Crystal & Space group & Case & Theory & Remark & Computed bandgap [eV] & lab value \\
\hline
tetragonal ScZr$_{4}$In$_{5}$ (101) surface & P4/mmm, #123 & 9.3 Å film & r²SCAN+D3(BJ) & - & 0.00 & - \\
tetragonal Ti$_{2}$Cr & I4/mmm, #139 & - & BLYP & - & 0.00 & - \\
cubic Ca$_{3}$PCl$_{3}$ & - & - & LAK & - & 2.38 & - \\
tetragonal MgZr$_{3}$Ti$_{2}$ (110) surface & P4/mmm, #123 & 8.5 Å film & hybrid DFT (HSE06) & - & 0.00 & - \\
Ti4RhAg & P4/mmm & - & DFT-PBEsol & - & 0.00 & - \\
orthorhombic Ca$_{2}$LaRh (110) surface & Cmcm, #63 & 11.2 Å film & DFT-PBEsol & - & 0.00 & - \\
orthorhombic Ba$_{2}$Sr$_{3}$Au$_{2}$O$_{8}$ & Fmm2, #42 & - & r²SCAN+D3(BJ) & - & 1.74 & - \\
monoclinic Ti$_{5}$FeN$_{6}$ (010) surface & C2/m, #12 & 8.9 Å film & HSE12s & not the ground state & 0.00 & - \\
RhPCl2 & P3m1 & sheet, 1 layer & optB86b-vdW & - & 2.04 & - \\
orthorhombic SrCo$_{2}$Ga$_{5}$ & Immm, #71 & - & HSE12 & - & 0.00 & - \\
Cd4ZnO5 & R3m & (11-20) surface, 5.2 Å film & vdW-DF-C09 & - & 0.99 & Cd0.8Zn0.2O (alloy, Fm-3m): optical gap = 2.52 eV (film, Optical gap) \\
tetragonal FePt$_{4}$ & I4/m, #87 & - & LDA+SOC & - & 0.00 & - \\